| Crystal | Space group | System | Functional | Remark | Result | experiment |
|---|---|---|---|---|---|---|
| ScIn3Al2N6 | P3m1 | +1.5% [0001] uniaxial strain | PBEsol | - | cell length a 3.370 angstrom; length of lattice vector c 16.67 angstrom; density 5.342 g cm⁻³; average nearest-neighbor distance 2.013 angstrom; minimum first-shell coordination distance d_min of In 2.110 angstrom; maximum distance from In to its first-shell neighbors 2.205 angstrom | - |
| NbSnS4 | P-3m1 | - | optB88-vdW | - | formation enthalpy -0.8 eV/atom | - |
| B1 HfN | - | under biaxial strain of -1% in the (001) plane | PBEsol | - | DOS within ~0.2 eV of EF 0.295 states/eV per atom; ⟨vF⟩ 11.04 10⁵ m/s; strain energy per atom 5.474 meV per atom; average in-plane stress (σxx + σyy)/2 (tensile > 0) -7.801 GPa | - |
| Y2PdInSn4 | P4/mmm | - | PBEsol | - | formation enthalpy -0.6 eV/atom | - |
| RhTaO4 | I41md | - | r2SCAN | - | density 8.546 g cm⁻³; average nearest-neighbor distance 1.971 angstrom; cell length a 6.687 angstrom; length of lattice vector c 6.047 angstrom; average Ta-site bond length (6 nearest neighbors) 1.992 angstrom | - |
| Sn2WO5 | C2/m | - | PBE | doubtful: it includes the strain energy of another functional's geometry | formation enthalpy -1.7 eV/atom | - |
| ordered Ga0.5Al0.5N | P3m1 | - | HSE06@PBE | - | calculated VBM–CBM gap 4.1 eV | - |
| 1T-PtSe2 | P-3m1 | at 2 GPa | LDA | - | DOS within ~0.2 eV of EF 0.250 states/eV per atom | - |
| La7Ni3 | P63mc | - | r2SCAN | - | DOS within ~0.4 eV of EF 1.023 states/eV per atom | - |
| SnHfGe2 | P-4m2 | - | PET-OMat-S (machine-learned potential) | - | lowest zone-centre optic mode frequency (negative when imaginary) 37.14 1/cm | - |
| ordered Cd0.25Zn0.75O | Cm | - | LDA | doubtful: the gap is so narrow that the bands may be inverted | average electron effective mass 0.06 m0 | - |
| ZrTiAs2Br2 | - | sheet | LDA | doubtful | DOS within ~0.2 eV of EF 0.310 states/eV per atom | - |
| WNb2ReS8 | Pmm2 | under biaxial strain of -1% in the (001) plane | rev-vdW-DF2 | - | DOS within ~0.4 eV of EF 0.281 states/eV per atom; strain energy per atom 1.903 meV per atom; average in-plane stress (σxx + σyy)/2 (tensile > 0) -1.461 GPa | - |
| Zn2PBr | P3m1 | - | LAK | - | average electron effective mass 0.25 m0 | - |
| Y2CoAlO6 | Pmm2 | on the lattice of Bi2CoAlO6 | rev-vdW-DF2 | - | average nearest-neighbor distance 1.928 angstrom; average Y-site bond length (4 nearest neighbors) 2.253 angstrom | - |
| SbCrO3 | P4mm | - | LDA | doubtful: it includes the strain energy of another functional's geometry | formation enthalpy -1.6 eV/atom | - |
| wurtzite GaN | P63mc | under biaxial strain of -1.5% in the (11-20) plane | MACE-MPA-0+D3(BJ) (machine-learned potential) | - | strain energy per atom 5.574 meV per atom; average in-plane stress (σxx + σyy)/2 (tensile > 0) -5.251 GPa | - |
| Cs2SnGeI6 | P4/m | - | SevenNet-l3i5 (machine-learned potential) | - | lowest zone-centre optic mode frequency (negative when imaginary) -109.9 1/cm | - |
| ordered AlSb0.25As0.75 | P-43m | under biaxial strain of +1.5% in the (001) plane | PBEsol | - | density 3.808 g cm⁻³; average nearest-neighbor distance 2.511 angstrom; minimum first-shell coordination distance d_min of As 2.496 angstrom; maximum distance from As to its first-shell neighbors 2.498 angstrom; ε⊥ (normal to the (001) plane) -1.555 % | - |
| Na2BiSbO6 | R3 | under biaxial strain of +1% in the (0001) plane | PBE0@PBE | - | calculated VBM–CBM gap 3.7 eV | - |
| CaZn2Cu3 | Cmmm | +3% uniaxial strain along [100], other dimensions held | revPBE | doubtful: the k-mesh, or the interpolation on it, may be too coarse | DOS within ~0.2 eV of EF 0.450 states/eV per atom | - |
| NiTi | P21/m | - | PBEsol | - | V/N 13 A^3/atom | volume = 13.68 Å³/atom (diffraction) |
| VNb2WC4 | Pmm2 | - | PBEsol | - | V/N 11 A^3/atom | - |
| BaFe2P2 | I4/mmm | pressure: 5 GPa | PBEsol | - | V/N 17 A^3/atom | BaFe2P2 (I4/mmm) at ambient pressure: volume = 18.35 Å³/atom (diffraction) |